PBr5 (Pbcm): calculated and measured properties

Formation energy
- calculated, r2SCAN+rVV10: -0.347 eV/atom
- calculated, DFT-PBEsol: -0.517 eV/atom
- calculated, HSE06+D3: -0.33 eV/atom
- calculated, MACE-MPA-0 (machine-learned potential): -0.55 eV/atom
- lab: -276 kJ/mol, or -0.477 eV/atom (formation enthalpy, 298 K, relative to white phosphorus)
- lab: -269.9 kJ/mol, or -0.4662 eV/atom (formation enthalpy, 298.15 K)
- lab: -280 kJ/mol, or -0.484 eV/atom (formation enthalpy, 298 K)

Density
- calculated, r2SCAN+rVV10: 3.65 g/cm³
- calculated, HSE06+D3: 3.7 g/cm³
- calculated, DFT-PBEsol: 3.285 g/cm³
- lab: 3.61 g/cm³ (orthorhombic, 298 K)

Highest zone-center phonon (calculated without LO-TO splitting)
- calculated, r2SCAN+rVV10: 467 cm⁻¹
- lab: 474 cm⁻¹ (Raman spectroscopy)

Volume
- calculated, HSE06+D3: 32.18 Å³/atom
- calculated, r2SCAN+rVV10: 32.62 Å³/atom
- calculated, DFT-PBEsol: 36.27 Å³/atom
- calculated, MACE-MPA-0 (machine-learned potential): 40.71 Å³/atom
- lab: 32.83 Å³/atom (diffraction)